DFT results

DFT (r2SCAN) gives RbBS₆ [P-4, #81] a volume per atom of 28.2 A^3/atom.
DFT (r2SCAN) predicts that Na₂Sr₂Ti₄VSi₂O₂₀P [Pc, #7] has a volume per atom of 13.8 A^3/atom.
DFT (r2SCAN) gives AlMg₂LiNa₄F₁₂ [P2₁, #4] a volume per atom of 10.8 A^3/atom.
DFT (r2SCAN) predicts that ScCrB4 [P6/mmm] has a volume per atom of 8.8 A^3/atom.
DFT (r2SCAN) predicts that In₂Sr [P6₃/mmc, #194] has a volume per atom of 29.8 A^3/atom.
r²SCAN+rVV10 gives Sn₃Te₂Br₂ [R-3m, #166] a volume per atom of 32.7 A^3/atom.
DFT (r2SCAN) predicts that La3Y4Pd2Ag3 [P4/mmm] (no spin) has a volume per atom of 25.7 A^3/atom.
DFT (r2SCAN) gives OsMoB₄ [Pmma, #51] a volume per atom of 9.2 A^3/atom.
DFT (r2SCAN) gives Be₂Rh₃ [I4/mmm, #139] a volume per atom of 11.2 A^3/atom.
DFT (r2SCAN) gives InTlSe₂ [R-3m, #166] a volume per atom of 27.3 A^3/atom. Experiment gives InTlSe2 (I4/mcm) a volume of 27.77 Å³/atom (diffraction).
r²SCAN+rVV10 gives Ba₃PI₃ [Pm-3m, #221] a volume per atom of 45.0 A^3/atom.
DFT (PBEsol) gives PdCa₂H₄ [I4/mmm, #139] a volume per atom of 12.0 A^3/atom.